Simulation summary

Calculations on CuRh5 (P4/mmm) with MS-PBEl yield an atomic volume of 13.3 Å3/atom.

With HISS+SOC, we obtain for pyrargyrite (Ag3SbS3) (R3c) a calculated minimum direct band gap of 2.784 eV.

With PET-OMat-S (machine-learned potential), we obtain for MgCdSnSeS2 (Cm) an atomic volume of 22.3 Å3/atom.

Calculations on InNbHf2 (Cmmm) with r²SCAN yield a D(E) averaged from about 0.4 eV below to about 0.4 eV above EF of 0.928 states/eV per atom and a highest phonon frequency at q = 0 for the cell used in the calculation of 183.0 cm-1.

Calculations on Ga2S2Te (I4_1md) (+0.75% biaxial strain parallel to (110)) with r²SCAN yield a static dielectric constant ε0 of 8.4.

With r²SCAN, we obtain for Nb4MoCN4 (P3m1) a room-temperature resistivity of 50.3 μΩ cm.

With AM05, we obtain for half-Heusler BiCoZr (-2% axial strain in the [110] direction) an E_strain of 4.034 meV/atom and a uniaxial normal stress (compression negative) of -3.316 GPa.

Calculations on AlCdAsO (Pca2_1) with DFT-LDA yield an effective mass of electrons of 0.10 m_0.

With HSE, we obtain for Zn2AgCu2Ca (P-3m1) a compression modulus of 59 GPa.

With TM, we obtain for Sn7Ge6PbSi2 (Pm) a D(E) averaged from about 0.4 eV below to about 0.4 eV above EF of 0.103 states/eV per atom.

With GFN1-xTB (tight binding), we obtain for SiGe4C (P3m1) (pressurized to 3 GPa) a lowest optical-branch frequency at the BZ center (negative for an imaginary mode) of 42.97 cm-1.

Calculations on TlCuS (P4/nmm) with DFT-LDA (remark: without LO-TO splitting) yield a maximum zone-center phonon frequency (no LO-TO splitting) of 280 cm-1.

Calculations on GaAl2P2Sb (I-4m2) with PET-OMat-S (machine-learned potential) yield a single-crystal elastic constant C44 of 45.64 GPa, an isotropic Poisson ratio (VRH) of 0.263, an empirically estimated Vickers hardness of 5.597 GPa, an aggregate compressional wave velocity VP of 5.666 km s⁻¹, a vt (polycrystal) of 3.216 km s⁻¹ and a θD from the mean sound velocity of 370.4 K.

In the lab, PbHfO3 (Pbam) shows a volume of 13.97 Å³/atom (diffraction). With GGA-PBEsol, we obtain for PbHfO3 (R-3) an atomic volume of 16.5 Å3/atom.

Calculations on Pb3Sn3Se2Te4 (C2/m) with GGA-PBEsol yield a GH of 27.92 GPa, a Hill Young's modulus EH of 70.00 GPa, an isotropic Poisson ratio (VRH) of 0.254, an aggregate compressional wave velocity VP of 3.370 km s⁻¹, a vt (polycrystal) of 1.936 km s⁻¹ and a θD from the mean sound velocity of 204.7 K.

Calculations on ZnNa2GeCl6 (R3) with PET-OMAD-S (machine-learned potential) yield a GH of 6.13 GPa, a Hill Young's modulus EH of 16.11 GPa, a single-crystal elastic constant C11 of 27.86 GPa, a single-crystal elastic constant C12 of 12.91 GPa, a single-crystal elastic constant C13 of 9.61 GPa and a single-crystal elastic constant C33 of 16.05 GPa.

With HSEsol, we obtain for Ca3GaO (Pm-3m) (+0.8% biaxial strain in the (001) plane) a calculated E_gap of 0.00 eV.

Calculations on ZnHg2Be3S6 (P3m1) (-1.2% biaxial strain parallel to (0001)) with GGA-PBEsol yield an atomic volume of 18.0 Å3/atom.

Calculations on AgPtMo6 (Pm-3) with GGA-PBEsol yield an atomic volume of 15.3 Å3/atom.

With r²SCANh, we obtain for Rb2YScSe2S2 (P2/m) a calculated E_gap of 2.73 eV.

Calculations on NiLiPd6Pt4 (I4/mmm) with optB86b-vdW+SOC yield a net magnetization of 0.16 μB per atom.

With SevenNet-l3i5 (machine-learned potential), we obtain for Ta4NiCo (I422) (+1.5% uniaxial strain along [001]) (remark: without LO-TO splitting) a maximum zone-center phonon frequency (no LO-TO splitting) of 257 cm-1.

Calculations on PtPd3Ge2Si2 (Amm2) with HSE yield a D(E) averaged from about 0.2 eV below to about 0.2 eV above EF of 0.170 states/eV per atom.

With r²SCAN, we obtain for Ga4HgSb4Te (R3m) (-1% axial strain in the [11-20] direction) (remark: without LO-TO splitting) a maximum zone-center phonon frequency (no LO-TO splitting) of 223 cm-1.